Simulation summary

In the lab, Lu2Si2O7 (P43212) shows a = 6.562, c = 11.954 Å (293 K, diffraction). In the lab, Lu2Si2O7 (thortveitite type, monoclinic, C2/m) shows a density of 6.23 g/cm³. Lu2Si2O7 (P43212) was studied in r2SCAN meta-GGA, where its lattice constant a equals 6.556 Å, its c equals 11.95 Å, its crystal density equals 6.699 g/cm3, its nearest-neighbor distance averaged over all atoms equals 1.726 Å and its average nearest-neighbor distance around Lu (CN = 7) equals 2.286 Å.
Pt on the Sn site (PtSn) in kesterite SnZnCu2Se4 (I-4) (1/5 substitution) was studied in r2SCAN meta-GGA, where its lattice constant a equals 5.693 Å, its c equals 11.23 Å, its avg. dopant–NN distance (4 neighbors) equals 2.450 Å and its volumetric strain based on volume per atom equals -1.510 %.
C on the Si site (CSi) in stannite-type HgCu2SiTe4 (1/4 substitution) was studied in r2SCAN meta-GGA, where its lattice constant a equals 6.135 Å, its c equals 11.57 Å, its avg. dopant–NN distance (4 neighbors) equals 2.270 Å and its volumetric strain based on volume per atom equals -2.853 %.
Within r2SCAN meta-GGA, Rh on the W site (RhW) in δ-WN (1/18 substitution) is found to have a lattice constant a of 2.857 Å, a c of 2.897 Å, an avg. dopant–NN distance (6 neighbors) of 2.357 Å and a volumetric strain based on volume per atom of 0.527 %.
Within r2SCAN meta-GGA, AlPd2 (Pnma) is found to have a lattice constant a of 5.418 Å, a unit-cell edge length b of 4.083 Å and a c of 7.791 Å.
ordered LaGa0.5Al3.5 (P-4m2) was studied in r2SCAN meta-GGA, where its lattice constant a equals 4.374 Å and its c equals 11.01 Å.
Within r2SCAN meta-GGA, Ir3MnLa2P4 (P-4m2) is found to have a lattice constant a of 4.202 Å and a c of 9.502 Å.
As measured, In2PdLa (Cmcm) has a = 4.638, b = 10.743, c = 7.464 Å (diffraction, on the paper's own axes). Within r2SCAN meta-GGA, In2PdLa (Cmcm) is found to have a lattice constant a of 4.682 Å, a unit-cell edge length b of 10.80 Å, a c of 7.538 Å, a crystal density of 8.272 g/cm3, a nearest-neighbor distance averaged over all atoms of 2.874 Å and a shortest interatomic distance d_min of 2.817 Å.
Al substituting for Si in Hg2SiTe4 (I-4) (1 in 5) was studied in r2SCAN meta-GGA, where its lattice constant a equals 6.140 Å, its c equals 12.28 Å, its avg. dopant–NN distance (4 neighbors) equals 2.628 Å and its volumetric strain based on volume per atom equals 0.061 %.
PbMgCs2P2 (P-4m2) was studied in r2SCAN meta-GGA, where its lattice constant a equals 4.959 Å, its c equals 8.012 Å, its crystal density equals 4.714 g/cm3, its nearest-neighbor distance averaged over all atoms equals 3.142 Å and its average nearest-neighbor distance around P (CN = 4) equals 2.815 Å.
Within r2SCAN meta-GGA, CrMoWC3 (Amm2) is found to have a lattice constant a of 2.770 Å, a unit-cell edge length b of 2.857 Å, a c of 14.73 Å, a crystal density of 10.48 g/cm3, a nearest-neighbor distance averaged over all atoms of 2.127 Å and an average nearest-neighbor distance around Cr (CN = 6) of 2.107 Å.
Within r2SCAN meta-GGA, Ag2AuSiSe4 (I-42m) is found to have a lattice constant a of 5.834 Å and a c of 11.68 Å.
Sb on the Zn site (SbZn) in wurtzite-stannite ZnAg2GeS4 (1/4 substitution) was studied in r2SCAN meta-GGA, where its lattice constant a equals 7.791 Å, its unit-cell edge length b equals 6.930 Å, its c equals 6.514 Å, its avg. dopant–NN distance (4 neighbors) equals 2.721 Å and its volumetric strain based on volume per atom equals 2.402 %.
Cl substituting for P in zinc-blende AlP (F-43m) (1 in 27) was studied in HSE06 hybrid DFT, where its lattice constant a equals 5.480 Å, its avg. dopant–NN distance (4 neighbors) equals 2.644 Å and its volumetric strain based on volume per atom equals 0.202 %.
Within r2SCAN meta-GGA, Ir substituting for Cu in Cu2ZnGeTe4 (I-42m) (1 in 8) is found to have a lattice constant a of 6.048 Å, a c of 11.98 Å, an avg. dopant–NN distance (4 neighbors) of 2.540 Å and a volumetric strain based on volume per atom of 0.636 %.
Within GGA-PBEsol, BaYCuSe3 (P21/m) is found to have a lattice constant a of 8.697 Å, a unit-cell edge length b of 4.097 Å, a c of 9.097 Å, a crystal density of 5.602 g/cm3, a nearest-neighbor distance averaged over all atoms of 2.709 Å and an angle between the a and c axes of the conventional cell of 105.6 deg.
Within r2SCAN meta-GGA, Al on the Sn site (AlSn) in SnInAg2Te4 (I-42m) (1/4 substitution) is found to have a lattice constant a of 6.496 Å, a c of 13.05 Å, an avg. dopant–NN distance (4 neighbors) of 2.681 Å and a volumetric strain based on volume per atom of -2.062 %.
Within r2SCAN meta-GGA, Hg substituting for Ga in InGaS2 (I4/mcm) (1 in 8) is found to have a lattice constant a of 7.801 Å, a c of 6.015 Å, an avg. dopant–NN distance (4 neighbors) of 2.543 Å and a volumetric strain based on volume per atom of -0.483 %.
Within r2SCAN+D3(BJ), Cl on the Te site (ClTe) (next to 3 Sn) in SnHfSe2Te2 (P3m1) (1/8 substitution) is found to have a lattice constant a of 3.900 Å, a c of 13.02 Å, an avg. dopant–NN distance (3 neighbors) of 2.816 Å and a volumetric strain based on volume per atom of -0.684 %.
Cu2ScCaGe2 (P-3m1) was studied in r2SCAN meta-GGA, where its lattice constant a equals 4.213 Å, its c equals 7.097 Å, its crystal density equals 5.439 g/cm3, its nearest-neighbor distance averaged over all atoms equals 2.618 Å and its shortest interatomic distance d_min equals 2.438 Å.
Experimentally, Ho2CF2 (P-3m1) has a = 3.64, c = 6.32 Å (powder XRD). Within GGA-PBEsol, Ho2CF2 (P-3m1) is found to have a lattice constant a of 3.607 Å, a c of 6.379 Å, a crystal density of 8.775 g/cm3, a nearest-neighbor distance averaged over all atoms of 2.373 Å and a shortest interatomic distance d_min of 2.345 Å.
Si substituting for Al (next to 9 Al and 3 Cr) in Cr5Al8 (R3m) (1 in 16) was studied in r2SCAN meta-GGA (remark: doubtful: the cells may be in different spin or electronic states, so their differences needn't come from the stated change), where its lattice constant a equals 12.82 Å, its c equals 7.875 Å and its volumetric strain based on volume per atom equals -3.108 %.
Within r2SCAN meta-GGA, Ag on the Zn site (AgZn) (site 2 of 2) in Zn6Au6Ca (C2/m) (1/12 substitution) is found to have a lattice constant a of 10.39 Å, a unit-cell edge length b of 9.322 Å, a c of 5.217 Å, an avg. dopant–NN distance (10 neighbors) of 2.759 Å and a volumetric strain based on volume per atom of 1.293 %.
Within r2SCAN meta-GGA, As on the Sn site (AsSn) (next to 2 Si and 2 Sn) in ordered Si0.5Sn0.5 (P1) (1/16 substitution) is found to have a lattice constant a of 4.246 Å, a unit-cell edge length b of 7.277 Å, a c of 7.352 Å, an avg. dopant–NN distance (4 neighbors) of 2.544 Å and a volumetric strain based on volume per atom of -1.300 %.
WV2HfN2 (P4mm) was studied in r2SCAN meta-GGA, where its lattice constant a equals 3.083 Å, its c equals 7.385 Å, its crystal density equals 11.64 g/cm3, its nearest-neighbor distance averaged over all atoms equals 2.115 Å and its shortest interatomic distance d_min equals 2.004 Å.
Within r2SCAN+rVV10, MoTa2ZrS8 (Pmm2) is found to have a lattice constant a of 3.340 Å, a unit-cell edge length b of 12.35 Å and a c of 5.824 Å.
Within r2SCAN meta-GGA, In on the Cd site (InCd) (site 1 of 5) in ZnCd5S6 (Pm) (1/20 substitution) is found to have a lattice constant a of 7.144 Å, a unit-cell edge length b of 4.093 Å, a c of 10.05 Å and a volumetric strain based on volume per atom of 0.720 %.
Within r2SCAN meta-GGA, Al3GaInN5 (Cm) is found to have a lattice constant a of 10.59 Å, a unit-cell edge length b of 3.187 Å and a c of 7.841 Å.
Ga substituting for Pb in tetragonal PbTiO3 (P4mm) (25% Ga) was studied in r2SCAN meta-GGA, where its lattice constant a equals 3.818 Å, its c equals 4.548 Å and its volumetric strain based on volume per atom equals 1.589 %.
Mo3Rb2As3 (P-6m2) was studied in r2SCAN meta-GGA, where its lattice constant a equals 10.50 Å and its c equals 4.446 Å.
Within r2SCAN meta-GGA, K3HWOS4 (Pmn21) is found to have a lattice constant a of 9.616 Å, a unit-cell edge length b of 6.410 Å and a c of 8.140 Å.
Tl on the Al site (TlAl) in Al2Nb3C (P4132) (1/8 substitution) was studied in r2SCAN meta-GGA, where its lattice constant a equals 7.124 Å, its avg. dopant–NN distance (12 neighbors) equals 2.941 Å and its volumetric strain based on volume per atom equals 1.386 %.